Calculated properties

Crystal; Symmetry; Case; Functional; Result; experiment
2H-MoTe2; P63/mmc; sheet, 1 layer; r2SCAN+rVV10; electron affinity (EA) 3.91 eV; MoTe2 (P63/mmc): electron affinity 4.14 eV (film, 5.6 nm, UPS valence edge combined with the Tauc gap)
SiGe; R3m; neutral Ge vacancy (next to 4 Si), 32-atom cell, Ge-rich; SevenNet-0 (machine-learned potential); formation energy E_f 2.34 eV; -
rutile-type SiO2; -; Si-site Hf (Hf_Si), site fraction 1/8; GGA-PBE; "calculated max. energy gap near EF 4.044 eV; calculated energy gap between occupied and unoccupied states 4.044 eV"; undoped SiO2 (P42/mnm): optical gap 8.75 eV (single crystal, 290 K, optical absorption threshold)
rammelsbergite (NiAs2); Pnnm; -; GGA-PBEsol; mean atomic volume 16.0 Å³ per atom; volume 16.29 Å³/atom (diffraction)
rhombohedral Li1 Na1 Nb2 O6; R3; neutral Li on the Na site (Li_Na), 40-atom simulation cell; HSE06@PBE; "calculated max. energy gap near EF 5.196 eV; calculated energy gap between occupied and unoccupied states 5.196 eV"; -
orthorhombic Ge2 Ni1 Pt1; Pmc21; -; GGA-PBE; mean atomic volume 15.2 Å³ per atom; -
Ga2GeSe; R3m; Sn substituting for Ga (next to 3 Ge and 1 Se), 1 in 32; r2SCAN+rVV10; electronic DOS in a window of about ±0.4 eV centered on the Fermi energy 0.136 states/eV per atom; -
tetragonal C3 Ta1 Ti1 W1; I4mm; Ta-site Zr (Zr_Ta), site fraction 1/5; PBE+rVV10L; electronic DOS in a window of about ±0.4 eV centered on the Fermi energy 0.344 states/eV per atom; -